AlLaLiY (P4mm)
functional: hybrid DFT (HSE06)
remark: doubtful: it includes the strain energy of another functional's geometry
formation energy: -0.25 eV/atom

C5H12Cl2N4OZn (P-1), at 6 GPa
functional: r²SCAN+D3(BJ)
lattice constant a: 6.658 Å
lattice constant b: 7.592 Å
lattice constant c: 8.442 Å
density: 2.258 g/cm³
mean distance to the nearest neighbour: 1.236 Å
shortest distance from Zn to its first shell of neighbours: 1.926 Å
measured: C5H12Cl2N4OZn (P-1): a = 7.878, b = 7.895, c = 9.16 Å (single crystal, 100 K, single-crystal X-ray diffraction, on the paper's own axes)

Al2K2SSe3 (Pm)
functional: DFT (PBEsol)
density: 2.650 g/cm³
mean distance to the nearest neighbour: 2.565 Å
lattice constant a: 6.782 Å
lattice constant b: 5.943 Å
lattice constant c: 7.071 Å
β of the conventional cell: 118.1 °

BRu6ScTi (P42/mmc)
functional: LAK
remark: doubtful: it includes the strain energy of another functional's geometry
energy relative to the F-43m order: -15.23 meV/atom

SeTe (F-43m)
functional: PET-OMAD-S (machine-learned potential)
volume: 36.8 Å³/atom

GeSSeSn (P21/m), biaxially strained by +2% in the (001) plane
functional: rev-vdW-DF2
energy relative to the unstrained cell: 4.782 meV/atom
mean in-plane stress, positive in tension: 1.583 GPa

SnC2N2Se2 (P-1)
functional: DSH
calculated band gap: 3.43 eV

AgCu2I4 (P-42m), biaxially strained by +2% in the (110) plane
functional: vdW-DF3-opt2
density of states within about 0.2 eV of the Fermi level: 0.793 states/eV per atom